{"compound": "1T-SnSe2", "space_group": "P-3m1", "system": "2D sheet, 1 monolayer", "method": "PBE+D3", "ionization energy [eV]": 5.98}
{"compound": "rock salt NbC", "method": "DFT (LDA)", "cell volume per atom [Å3/atom]": 10.8, "experiment": "volume 11.16 Å³/atom (diffraction)"}
{"compound": "BiSbS3", "space_group": "R3m", "system": "sheet, 2 layers", "method": "PBE+D3", "remark": "doubtful", "electron affinity χ [eV]": 5.20}
{"compound": "ordered Sn0.0625Si0.25Ge0.6875", "space_group": "Pm", "method": "DFT (LDA)", "formation energy referenced to the Pm phases of Sn5Ge11 and Si5Ge11 [meV/atom]": 11.20}
{"compound": "(100) BiYO2Te surface", "space_group": "I4mm", "system": "7.8 Å slab", "method": "DFT (LDA)", "mean nearest-neighbor separation [angstrom]": 2.331, "separation of the film's two opposite outermost atomic planes [angstrom]": 8.159, "smallest interatomic separation [angstrom]": 2.100}
{"compound": "diamond cubic Si", "space_group": "Fd-3m", "method": "PET-OMat-S (machine-learned potential)", "polycrystalline longitudinal elastic wave velocity vl [km s⁻¹]": 8.528, "S-wave velocity of the polycrystalline material [km s⁻¹]": 5.118, "elastic Debye temperature θD [K]": 616.7, "experiment": "longitudinal speed of sound 9 km/s (anisotropic), transverse speed of sound 5.4 km/s, Debye temperature 625 K (diamond, mean value)"}
{"compound": "Ga3Te4", "space_group": "I4_1/amd", "system": "Sn incorporated on the Ga sublattice (SnGa) (6-fold site), on 1 of 12 sublattice sites", "method": "DFT-PBE", "a [angstrom]": 8.423, "cell length c [angstrom]": 11.92, "avg. dopant–NN distance (6 neighbors) [angstrom]": 3.060, "atomic volume change ΔΩ/Ω0 [%]": 1.928}
{"compound": "K2TlBi3S6", "space_group": "C2/m", "method": "DFT-r2SCAN", "average distance d_avg from Tl to the 6 nearest atoms [angstrom]": 3.208, "average distance d_avg from K to the 6 nearest atoms [angstrom]": 3.195}
{"compound": "(010) AuCu3Sn4 surface", "space_group": "C2/m", "system": "8.4 Å slab", "method": "DFT-PBEsol", "mean nearest-neighbor separation [angstrom]": 2.584, "separation of the film's two opposite outermost atomic planes [angstrom]": 6.307, "smallest interatomic separation [angstrom]": 2.502}
{"compound": "(10-10) BaCP2 surface", "space_group": "R-3m", "system": "4.5 Å slab", "method": "HSE06@PBE", "calculated band-gap energy [eV]": 1.96}
{"compound": "(11-20) In2AlP2As surface", "space_group": "P3m1", "system": "10.4 Å slab", "method": "DFT-PBE", "ionization energy [eV]": 5.27}
{"compound": "SnCSi6", "space_group": "R3m", "method": "r²SCAN+rVV10", "calculated band-gap energy [eV]": 0.00}
{"compound": "half-Heusler MgCuBi", "system": "Ge incorporated on the Bi sublattice (GeBi), on 1 of 8 sublattice sites", "method": "DFT-PBE", "electronic density of states near the Fermi level (within about 0.4 eV) [states/eV per atom]": 0.211}
{"compound": "(11-20) Sr2H3I surface", "space_group": "P-3m1", "system": "8.5 Å slab", "method": "DFT-PBE", "specific surface energy [J m-2]": 0.38}
{"compound": "(100) ordered W0.5Mo0.5Si2 surface", "space_group": "C2/m", "system": "3.9 Å slab", "method": "DFT-PBEsol", "WF [eV]": 4.46}
{"compound": "(101) CaFe2P2 surface", "space_group": "I4/mmm", "system": "3.6 Å slab", "method": "vdW-DF", "remark": "doubtful", "electronic density of states near the Fermi level (within about 0.2 eV) [states/eV per atom]": 1.079}
{"compound": "C", "system": "Si at a substitutional site (SiC) in a sheet, in-plane εxx = εyy = +3.2%, 1/32 substitution", "method": "HSE03", "ionization energy [eV]": 4.49}
{"compound": "(010) MnP-type PtGe surface", "space_group": "Pnma", "system": "3.7 Å slab", "method": "DFT-PBEsol", "WF [eV]": 4.97}
{"compound": "ordered Zr0.5Ti0.5N", "space_group": "R-3m", "method": "DFT-PBEsol", "electronic density of states near the Fermi level (within about 0.2 eV) [states/eV per atom]": 0.397}
{"compound": "(110) body-centered cubic Mo surface", "system": "4.4 Å slab", "method": "WC", "electronic density of states near the Fermi level (within about 0.2 eV) [states/eV per atom]": 1.020}
{"compound": "HfWIr2O8", "space_group": "Pmmm", "method": "DFT-PBE", "electronic density of states near the Fermi level (within about 0.4 eV) [states/eV per atom]": 0.402}
{"compound": "(010) ordered Hf0.5Zr0.5O2 surface", "space_group": "Pc", "system": "15.1 Å slab", "method": "DFT-PBEsol", "electron affinity χ [eV]": 3.57}
{"compound": "Sn3PbS4", "space_group": "Pm-3m", "method": "DFT-PBE", "frequency of the highest optical mode at Γ in the computed cell [cm^-1]": 137.6}
{"compound": "Ca4BiSbO", "space_group": "Cmcm", "method": "RPBE", "remark": "doubtful: it includes the strain energy of another functional's geometry", "formation energy referenced to the I4/mmm phases of Ca4Sb2O and Ca4Bi2O [meV/atom]": 0.996}
{"compound": "(010) ordered Bi2S1.5Te1.5 surface", "space_group": "Cm", "system": "8.4 Å slab", "method": "DFT-r2SCAN", "calculated minimum direct band gap [eV]": 1.225, "experiment": "bulk Bi2S1.5Te1.5 (alloy, R-3m): band gap 0.2 eV (ARPES at 10-80 K)"}
{"compound": "Cs3CuAu2Zr3N6", "space_group": "C222", "method": "DFT-PBE", "cell volume per atom [Å3/atom]": 21.9}
{"compound": "GeSb2S4", "space_group": "R3m", "method": "rev-vdW-DF2", "E_form [eV atom⁻¹]": -0.33}
{"compound": "TiTa2NbC4", "space_group": "P2/m", "system": "neutral vacant Ti site (VTi), 32-atom supercell, elemental reference states", "method": "PET-OMAD-S (machine-learned potential)", "E_f [eV]": 5.80}
{"compound": "cubic BaZrO3", "space_group": "Pm-3m", "system": "vanadium incorporated on the Zr sublattice, on 1 of 8 sublattice sites", "method": "DFT-PBEsol", "a [angstrom]": 4.164, "avg. dopant–NN distance (6 neighbors) [angstrom]": 1.998, "atomic volume change ΔΩ/Ω0 [%]": -1.914}
{"compound": "(100) Ga3As2Sb surface", "space_group": "Imm2", "system": "6.2 Å slab", "method": "HSE06@PBE", "calculated minimum direct band gap [eV]": 1.204}
{"compound": "ordered Al0.75Ga0.25As", "space_group": "P-43m", "method": "r²SCAN+D3(BJ)", "remark": "doubtful: it includes the strain energy of another functional's geometry", "E_form [eV atom⁻¹]": -0.56}
{"compound": "2H-Au", "method": "DFT-PBE", "a [angstrom]": 2.921, "cell length c [angstrom]": 4.873, "crystal density [g/cm3]": 18.16, "mean nearest-neighbor separation [angstrom]": 2.921, "smallest interatomic separation [angstrom]": 2.921, "experiment": "a = 2.9, c = 4.88 Å (diffraction); Au (fc cubic, Fm-3m): density 19.3 g/cm³ (293 K)"}